monoclinic CuBe3 (C2/m), (001) facet, slab thickness = 6.4 Å by GGA-PBEsol -> mean density of states in a window of roughly ±0.2 eV centred on E_F 0.148 states/eV per atom
monoclinic Al2PAs (Cm) by GGA-PBEsol -> computed E_g 1.37 eV
tetragonal BiSrBa (I4/mmm), (100) facet, slab thickness = 10.2 Å by GGA-PBEsol -> work function 2.37 eV
orthorhombic In3PAs2 (Imm2), (010) facet, slab thickness = 12.8 Å by GGA-PBEsol -> ionization potential 4.93 eV
cubic CdAu2Ca (Fm-3m) by LAK -> mean density of states in a window of roughly ±0.4 eV centred on E_F 0.353 states/eV per atom
HfZrCN (R3m), B substituting for N (next to 6 Hf), 1 in 8 by GGA-PBEsol -> lattice parameter a 3.258 Å, c-axis lattice parameter 31.85 Å, average distance from the dopant site to its 6 nearest neighbors 2.308 Å, atomic volume change ΔΩ/Ω_0 1.135 %
tetragonal Co2IrTa (P4/mmm), V_{Ta}^{0} center, 32-atom supercell by GGA-PBEsol -> average nearest-neighbor outward relaxation at the defect site -0.055 Å, maximum change in position of a host atom 0.110 Å
orthorhombic WRuO5 (Amm2), N_{O} center (next to 2 W), (100) biaxial strain ε_∥ = +0.75% (ordered-cell indexing), 20% N by GGA-PBE -> mean density of states in a window of roughly ±0.4 eV centred on E_F 0.415 states/eV per atom
monoclinic ZrGeSi4N8 (Pm) by PBE0@PBE -> computed E_g 4.60 eV
inverse Heusler Mn2RuSi (F-43m) by DFT-LDA (remark: doubtful) -> mean density of states in a window of roughly ±0.2 eV centred on E_F 0.348 states/eV per atom, ⟨v_F⟩ 2.293 10⁵ m/s, DOS spin polarization near E_F 79.14 %, maximum site-projected spin moment 2.479 μ_B
orthorhombic MoWC (Pna2_1), (010) facet, slab thickness = 9.1 Å by r²SCAN -> mean density of states in a window of roughly ±0.2 eV centred on E_F 0.548 states/eV per atom
hexagonal SnO2 (P6_3mc), free-standing 2D crystal, 2 monolayers by rev-vdW-DF2 -> electron effective mass m* 0.30 m_e
BiSbSeTe2, sheet by GGA-PBEsol -> lattice parameter a 4.208 Å, cell length b 7.303 Å, thickness t measured between outermost atomic centres 7.155 Å
tetragonal Zr3HfO8 (P-42m), Nb_{Zr} center (site 1 of 2), substituted fraction x = 1/6 by AM05 -> cell spin magnetic moment 1 μ_B, maximum site-projected spin moment 0.727 μ_B
monoclinic SnGe3Se2Te2 (Cm), (010) facet, slab thickness = 10.3 Å by GGA-PBEsol -> electron affinity (EA) 4.15 eV
rhombohedral TiMnSe3 (R3m), free-standing 2D crystal, thickness 1 layer by rev-vdW-DF2 (remark: not the ground state; doubtful) -> work function 5.17 eV
monoclinic InScLa2O6 (P2_1/c), (010) facet, slab thickness = 11.7 Å by MACE-MPA-0 (machine-learned potential) -> γ_surf 1.02 J/m^2
orthorhombic Hf3SiO8 (Cmmm), (010) facet, slab thickness = 9.9 Å by PBE0@PBE -> electron affinity (EA) 3.96 eV
rhombohedral Sb2SeTe2 (R3m) by PBEsol+D3(BJ) -> V/N 28.1 Å³ per atom; vs experimental value: Sb2SeTe2 (R-3m): volume = 30.32 Å³/atom (302 K, diffraction)
cubic Pt3Pd (Pm-3m), Cd_{Pd} center, 25% Cd substitution by GGA-PBE (remark: doubtful) -> mean density of states in a window of roughly ±0.4 eV centred on E_F 1.358 states/eV per atom
Ga8Se5S3 (P1), Br substituting for S (site 2 of 3), 1 in 6 by MS2 (remark: doubtful: it includes the strain energy of another functional's geometry) -> energy of substitution 1.36 eV
monoclinic WSnNa6O8 (P2) by PBE0@PBE -> computed largest gap near E_F 5.226 eV, computed highest occupied to lowest unoccupied eigenvalue gap 5.226 eV
hexagonal NbSe2 (P6_3/mmc), free-standing 2D crystal, 3 monolayers by PBE+D3(BJ) -> mean density of states in a window of roughly ±0.2 eV centred on E_F 0.630 states/eV per atom
rhombohedral TiCrN2 (R-3m), Ta_{Ti} center, substituted fraction x = 1/7 by PET-OMat-S (machine-learned potential) -> energy of substitution 1.41 eV